First-principles data

Mn4GaAl3 (Pmmm), FM by DFT (PBEsol) → net magnetic moment μ 1.15 μB/atom
Co6Cu2FeNi (Amm2), cell parameters taken from Co6Pd2FeNi by DFT (r2SCAN) → net magnetic moment μ 1.46 μB/atom
MnFeNi4Ga2 (P4/mmm) by HISS (remark: doubtful: it relaxed to a cell whose proportions differ from the given one's by over 8%) → net magnetic moment μ 1.18 μB/atom
Heusler MnCo2Ge by SCAN → net magnetic moment μ 1.26 μB/atom; vs experiment: saturation moment per atom 1.245 μB (5 K, SQUID magnetometry)
MnN (I4/mmm) by hybrid DFT (HSE06) → net magnetic moment μ 0.00 μB/atom
Cs4CrGeBr12 (R-3m), under uniaxial strain of -1.5% in the [0001] direction by DFT (PBEsol) → net magnetic moment μ 0.12 μB/atom
EuAu (Cmcm) by DFT (PBEsol) → net magnetic moment μ 3.56 μB/atom
CoNiCu3 (Imm2), at 5 GPa by DFT (r2SCAN) → net magnetic moment μ 0.43 μB/atom
HfNi7 (P-6m2) by DFT (r2SCAN) → net magnetic moment μ 0.31 μB/atom
Co3RuAg6Cu6 (Pm), under uniaxial strain of +0.5% in the [100] direction by hybrid DFT (HSE06) → net magnetic moment μ 0.50 μB/atom
IrNi3Cu4 (I4/mmm), at 15 GPa by GAM → net magnetic moment μ 0.23 μB/atom
Co3Al2 (P4/mmm), +1.5% equibiaxial strain in (001) by PBEsol+SOC → net magnetic moment μ 0.39 μB/atom
Zr2Fe3Ni (R-3m) by DFT (r2SCAN) (remark: not the ground state) → net magnetic moment μ 0.92 μB/atom
BaFe2P4O14 (C2/c) by rev-vdW-DF2 (remark: not the ground state) → net magnetic moment μ 0.48 μB/atom
MnFeNi6 (P4/mmm) by DFT (PBEsol) → net magnetic moment μ 1.20 μB/atom
Fe2Si (P-3m1), under uniaxial strain of +1.6% in the [0001] direction by DFT (LDA) → net magnetic moment μ 0.64 μB/atom
Ba2FeTaO6 (P4/mmm) by r2SCAN+rVV10 (remark: not the ground state) → net magnetic moment μ 0.47 μB/atom
VSe5 (Cmcm), spins ferromagnetic by r2SCAN+D3(BJ) → net magnetic moment μ 0.17 μB/atom
LiEuBi (P63/mmc) by DFT (PBEsol) → net magnetic moment μ 2.33 μB/atom
GdSn3 (P4/mmm), under uniaxial strain of -1.5% in the [110] direction by hybrid DFT (HSE06) → net magnetic moment μ 0.00 μB/atom
MnIrP (P-62m) by DFT (PBEsol) → net magnetic moment μ 1.01 μB/atom
ReNiSn (P-43m) by DFT (r2SCAN) → net magnetic moment μ 0.32 μB/atom
FeNi2Ga (P4/mmm), at 7.5 GPa by hybrid DFT (HSE06) → net magnetic moment μ 0.99 μB/atom; vs experiment: FeNi2Ga (orthorhombic martensite) at ambient pressure: saturation moment per atom 0.792 μB (5 K)
IrCuO4 (Cmmm) by DFT (r2SCAN) → net magnetic moment μ 0.23 μB/atom